{"compound": "Hf2O6Sn", "space_group": "No. 164", "method": "PBEsol", "enthalpy of formation [eV/atom]": -2.84}
{"compound": "Ba2NiOsO6", "space_group": "P-3m1", "method": "PBE+U", "length of lattice vector a [Å]": 5.789, "lattice constant c [Å]": 14.23, "experimental value": "a = 5.735, c = 14.076 Å (diffraction)"}